Computed values

We ran Stillinger-Weber (force field) on a sheet of WMoS4 (+1.5% biaxial strain in its plane) (remark: without LO-TO splitting) and found that its highest-frequency Γ mode without LO–TO splitting is 498 cm^-1.
We ran DFT (LDA) on AlInN2 (space group P3m1, no. 156) (+0.75% biaxial strain in the (0001) plane) (remark: doubtful) and found that its static εr is 10.6.
We ran revPBE on rock-salt LaAs (space group Fm-3m) (remark: doubtful) and found that its average DOS within approximately ±0.2 eV of the Fermi level is 0.084 states/eV per atom.
When MgO2Zn (space group R-3m, no. 166) is calculated with DFT (LDA), the calculated lowest direct band-gap energy E_dir is 2.942 eV. When MgO2Zn (alloy, P63mc) is measured, the band gap is 4.5 eV (film).